DFT results

Compound; Space group; Case; Method; Remark; Result; experiment
Ru₂Pt; P3̄m1; at a pressure of 20 GPa; BEEF-vdW; -; "density of electronic states g(E) within roughly 0.2 eV on either side of the Fermi level 1.129 states/eV per atom; spin polarisation of the electronic states near the Fermi level -10.63 %; largest atomic spin magnetic moment 1.272 Bohr magnetons"; -
MgCd₅S₆; C222; -; GLLB-SC; -; me* 0.20 m0; -
V₃W₃RhGa; R3; -; PET-OMat-S (machine-learned potential); -; ΔEf -0.1 eV atom⁻¹; -
MgCdRh₈Zn₄Si₂; I4/mmm; -; PBEsol+DMFT; -; "maximum PM-phase persistent d-shell moment 0.051 Bohr magnetons; largest instantaneous d-shell magnetic moment 1.087 Bohr magnetons; mass enhancement factor 1.124"; -
Li₂InMnSe₄; P2/m; -; DFT (r2SCAN); -; average nearest-neighbor distance at the 6-coordinate In site 2.732 Å; -
TiWRu₃Co₂Ni; I2₁2₁2₁; at a pressure of 8 GPa; DFT (r2SCAN); -; average volume per atom 12 Å³ per atom; -
MnFe8Pd2Ni; Pmm2; +2.4% uniaxial strain along [001]; hybrid DFT (HSE06); -; "density of electronic states g(E) within roughly 0.4 eV on either side of the Fermi level 0.354 states/eV per atom; spin polarisation of the electronic states near the Fermi level -51.02 %; largest atomic spin magnetic moment 3.647 Bohr magnetons"; -
Gd₄PtHg₂Ga; Pmmm; [010] axis strained uniaxially by -2.25%; r2SCAN+SOC; -; magnetic moment 3.6 μB/atom; -
Ru₄GaGe₃; R3; -; SevenNet-l3i5 (machine-learned potential); without LO-TO splitting; highest optical phonon frequency at Γ 275 cm^-1; -
Pb₅SnSe₆; C2/m; -; DFT (PBEsol); -; average volume per atom 28 Å³ per atom; -
VCr₂; P2₁/m; -; PET-OMat-S (machine-learned potential); -; average volume per atom 12 Å³ per atom; -
Hf2TiRu; P4/mmm; -0.75% biaxial strain in the (001) plane; MACE-MPA-0 (machine-learned potential); -; average volume per atom 18 Å³ per atom; -
Hg5CdS3Se3; P3m1; -; PET-OMat-S (machine-learned potential); -; "Voigt–Reuss–Hill shear modulus 15.12 GPa; aggregate Young's modulus Y (VRH) 40.78 GPa; elastic stiffness constant C11 65.56 GPa; elastic stiffness constant C12 37.89 GPa; elastic stiffness constant C13 29.61 GPa; elastic stiffness constant C33 78.12 GPa"; -
AgAlO2; Pna21; +1% biaxial strain in the (001) plane; DD-PBE0; -; calculated bandgap energy 2.9 eV; unstrained AgAlO2 (Pna21): band gap = 2.95 eV (powder)
Zr6GaSi; P-6m2; -; hybrid DFT (HSE06); -; calculated bandgap energy 0.0 eV; -
Al₂SiO₅; Cmcm; -; SCAN+rVV10; -; me* 0.41 m0; -